Simulation summary

| Formula | Symmetry | System | measured | Theory | Remark | V/N [Å^3/atom] |
|---|---|---|---|---|---|---|
| Mg2STe | P3m1 | +2.25% biaxial strain in the (0001) plane | - | r2SCAN meta-GGA | - | 28.4 |
| Ta₂Nb₂Mo₃Pt | Pmmm | - | - | MACE-MPA-0 (machine-learned potential) | - | 16.9 |
| SrAg₃Ga₂ | P6/mmm | - | - | r2SCAN meta-GGA | - | 20.8 |
| Ni₅Ge | P2/m | - | - | GGA-PBEsol | - | 10.7 |
| CaLa₂Ga₃ | P4/mmm | - | - | DFT-LDA | - | 24.3 |
| CaYAuAg | F-43m | - | - | r2SCAN meta-GGA | - | 23.4 |
| Pt₄P₃N₅ | R3 | - | - | r2SCAN meta-GGA | - | 11.7 |
| MgZr₃ | I4/mmm | +1.5% biaxial strain parallel to (001) | - | r²SCAN+D3(BJ) | - | 22.4 |
| MgZn₂Se₃ | Imm2 | - | - | GGA-PBEsol | - | 23.6 |
| ordered Ca₂ZnSb₀.₅As₀.₅Bi | Cm | - | - | r²SCAN+D3(BJ)-ATM | - | 27.0 |
| Tl₂HgSiSe₄ | I-42m | at a pressure of 1 GPa | - | DFT-LDA | - | 24.4 |
| CdP₄ | P2₁/c | - | volume = 20.67 Å³/atom (diffraction) | r2SCAN meta-GGA | - | 20.7 |
| WZnAl₂ | Fmmm | - | - | HSE06 hybrid DFT | - | 14.7 |
| Cu₃Al | P4/mmm | - | - | GGA-PBEsol | - | 12.0 |
| NiAu₂Ga | Pmmm | - | - | HSE06 hybrid DFT | - | 15.2 |
| In₂Al₄N₃As₃ | P3m1 | - | - | vdW-DF2 | - | 19.5 |
| Cu₄S₃O | I-42m | at a pressure of 7.5 GPa | - | PET-MAD-S 1.6 (machine-learned potential) | - | 14.4 |
| CuAuBi₃ | P2₁/m | - | - | PET-OMat-S (machine-learned potential) | - | 26.0 |
| zinc-blende ZnS | F-43m | -0.8% biaxial strain parallel to (110) | unstrained ZnS (F-43m): volume = 19.84 Å³/atom (diffraction) | Stillinger-Weber (force field) | - | 19.6 |
| Rb₂MgO₂ | Ibam | - | - | HSE06 hybrid DFT | - | 19.2 |
| WInO₄ | C2/m | - | - | GGA-PBEsol | - | 11.9 |
| TaPd | P4/mmm | - | - | SevenNet-l3i5 (machine-learned potential) | - | 16.5 |
| Ta₂Co | I4/mcm | - | volume = 15.49 Å³/atom (diffraction) | EAM (force field) | - | 15.7 |
| GaAl3N3As | P3m1 | -1.6% biaxial strain in the (0001) plane | - | PET-OMAD-S (machine-learned potential) | - | 12.9 |
| K₂MoF₅ | P4/mmm | - | - | GGA-PBEsol | not the ground state; doubtful: two programs disagree under PBEsol | 18.8 |
| O1-NiO₂ | - | - | - | r²SCAN+D3(BJ) | - | 9.7 |
| La₂O₂Se | P-3m1 | at a pressure of 1 GPa | La2O2Se (P-3m1) at ambient pressure: volume = 20.44 Å³/atom (diffraction) | r2SCAN meta-GGA | - | 20.5 |
| Li₃Zr₃PdPt₂Ga₃ | Imm2 | - | - | PET-OMat-S+D3(BJ) (machine-learned potential) | - | 15.3 |
| ordered Cd₀.₅Hg₀.₅Sn₀.₅Si₀.₅Bi₂ | I-4 | - | - | GGA-PBEsol | - | 35.4 |
| BaMg5P4 | P-3m1 | +0.75% uniaxial strain along [1-100] | - | vdW-DF2 | - | 23.3 |
| InAl₂B₂N₅ | Imm2 | uniaxial strain ε = +1.5% along [001] | - | HSE06 hybrid DFT | - | 9.2 |
| ordered Ta₀.₅Nb₀.₅W₂ | P-3m1 | - | - | BLYP | - | 17.3 |